Simulation summary

1T-titanium diselenide [P-3m1], at 2 GPa by LDA -> V/N 19.0 Å³/atom [observed: TiSe2 (P-3m1) at ambient pressure: volume 21.80 Å³/atom (diffraction)]
Mg5SnO6 [Cm] by r2SCAN+D3(BJ)-ATM -> calculated direct gap Eg,dir 2.601 eV
CuAlO2 [R-3m] by r²SCAN -> calculated bandgap 0.91 eV
hafnium oxide [P3121] by r²SCAN -> crystal density 4.793 g cm⁻³, mean distance to the closest neighbouring atom 1.937 Å, a-axis lattice constant 6.127 Å, c 6.730 Å, minimum pair distance r_min around Hf sites 1.937 Å [observed: HfO2 (tetragonal, P42/nmc): density 10 g/cm³]
zincblende silicon carbide, +1% biaxial strain in the (001) plane by PW91 -> energy relative to the unstrained structure 2.598 meV/atom, avg. in-plane stress (+ = tension) 4.131 GPa
hexagonal palladium silicide by r²SCAN (remark: doubtful: it includes the strain energy of another functional's geometry) -> E_f -0.66 eV/atom [observed: formation enthalpy -240 kJ/mol (298 K)]
FeGaO2Br2, sheet, on the lattice of FeGaO2Cl2 by PBEsol -> maximum site-projected spin moment 3.647 μ_B
NaAg4Br5 [C2/m], +2.4% biaxial strain in the (001) plane by WC (remark: doubtful: it relaxed to a cell whose proportions differ from the given one's by over 8%) -> V/N 23.4 Å³/atom
In2Ga2AlSb5 [Imm2], +1.5% biaxial strain in the (001) plane by r²SCAN (remark: doubtful: the gap is so narrow that the bands may be crossed or inverted) -> calculated direct gap Eg,dir 0.063 eV
Ga5Al3N8 [Cm], -1.2% biaxial strain in the (001) plane by PBE -> hole conductivity effective mass (directional harmonic mean) 0.592 m_0, energy relative to the unstrained structure 4.496 meV/atom, avg. in-plane stress (+ = tension) -5.262 GPa
fluorite-type strontium chloride by PBEsol -> calculated direct gap Eg,dir 5.340 eV [observed: band gap 7.5 eV]
KFeTe2 [C2/c], -1.5% biaxial strain in the (010) plane by PBE -> net magnetization 0.00 μB per atom